Simulation summary

monoclinic Ti5N2(31-1) surface (C2/c)
functional: r²SCAN
work function Φ: 3.0 eV

Ca2Fe7O11 (C2/m)
functional: r²SCAN
min. optical phonon freq. (Γ point): 75 1/cm

orthorhombic Mn11Pb8(100) surface (Pnma)
functional: RPBE
RPBE E_ads(N2, molecular): -0.68 eV

TaNb2C2 (R-3m), (0001) surface, sites: 2
functional: the study of adsorption in the RPA (on RPBE's orbitals and structures)
RPA site-preference energy of CO (top minus best other site): 0.70 eV

cubic Mg3ScO4 (Pm-3m)
functional: r²SCAN
ΔEf: -2.9 eV atom⁻¹

monoclinic Hf18Ti9C27N (C2/m), spin polarization neglected
functional: r²SCAN
volume: 12 Å3/atom

cubic Ti2MoAu (Fm-3m)
functional: r²SCAN
volume: 16 Å3/atom

cubic Pd2AuBi (Fm-3m)
functional: r²SCAN+rVV10
crystal density: 14.33 g/cm³
energy above the lowest-energy combination of other phases: 19 meV per atom
cohesion energy: 4.02 eV atom⁻¹
DOS at EF: 0.32 per eV per atom

orthorhombic ZrPdAs(101) surface (Pmmn)
functional: r²SCAN
E_surf: 1.4 J/m^2

monoclinic Li2Sn2S3 (C2/c)
functional: r²SCAN+rVV10
total magnetic moment per atom: 0.0 μB per atom

hexagonal LaIr3B2 (P6/mmm)
functional: r²SCAN
volume: 14 Å3/atom
observed: volume = 13.82 Å³/atom (diffraction)

rhombohedral Mg8Mn3O11 (R-3m)
functional: r²SCAN
volume: 10 Å3/atom